First-principles data

tetragonal cadmium silicide (Cd7Si) [P4/mmm, #123] was studied in DFT-PBE, where its volume equals 22.4 Å³/atom. VNbSe4 [Pmma] was studied in BLYP (remark: doubtful: it includes the strain energy of another functional's geometry), where its formation energy equals -0.54 eV/atom. Within DFT-PBE, cubic strontium hafnate is found to have a calculated smallest direct gap of 4.040 eV. In the lab, SrHfO3 (Pnma) shows a band gap of 6.1 eV (film, spectroscopic ellipsometry). Within GFN1-xTB (tight binding), NiAs-type AlAs [P63/mmc] (remark: doubtful: it relaxed to a cell whose proportions differ from the given one's by over 8%) is found to have a volume of 16.7 Å³/atom. Experiment gives AlAs (F-43m) a volume of 22.67 Å³/atom (diffraction). CuMnHf2F11 [C2/m] was studied in PBE+U, where its magnetic moment equals 0.33 μB/atom. Co5Ag6Cu [P3m1] (-3.6% biaxial strain in the (10-10) plane) was studied in EAM (force field), where its volume equals 13.9 Å³/atom. Within GFN1-xTB (tight binding), orthorhombic niobium molybdenum sulfide (NbMo3S8) [Pmm2, #25] (applied [100]–[001] shear of +1.5%) (remark: doubtful: it relaxed to a cell whose proportions differ from the given one's by over 8%) is found to have a density of states within about 0.4 eV of the Fermi level of 0.313 states/eV per atom, an energy relative to the unstrained cell of 0.616 meV/atom and a shear stress of 0.762 GPa. LiMnSeTe [Cm] (+3% uniaxial strain along [100], other dimensions held) was studied in DFT-PBE, where its density of states within about 0.4 eV of the Fermi level equals 0.219 states/eV per atom and its largest spin moment on one atom equals 4.347 μB. Within PET-MAD-S 1.6 (machine-learned potential), cubic lithium barium fluoride (LiBaF3) [Pm-3m, #221] is found to have a formation energy of -3.84 eV/atom. Within SevenNet-l3i5 (machine-learned potential), Sn4Ge3Si5 [Cm] is found to have a shear modulus (Hill average) of 21.23 GPa, a Young's modulus (Hill average) of 56.40 GPa, a Poisson's ratio (Hill average) of 0.328, a Vickers hardness (empirical estimate) of 3.206 GPa, a longitudinal speed of sound in a polycrystal of 4.438 km/s and a transverse speed of sound in a polycrystal of 2.245 km/s. Within PBE+D3(BJ), AgAuBr2 [P3m1] (at 1 GPa) (remark: doubtful: the gap is so narrow that the bands may be crossed or inverted) is found to have a calculated smallest direct gap of 0.132 eV. Within DFT-PBEsol, PdNiGeSi [Pm] (+4.5% biaxial strain in the (001) plane) is found to have a lattice constant a of 5.717 Å, a lattice constant b of 3.592 Å, a lattice constant c of 5.619 Å, a density of 7.651 g/cm³, a mean distance to the nearest neighbour of 2.386 Å and a shortest distance from Ni to its first shell of neighbours of 2.372 Å.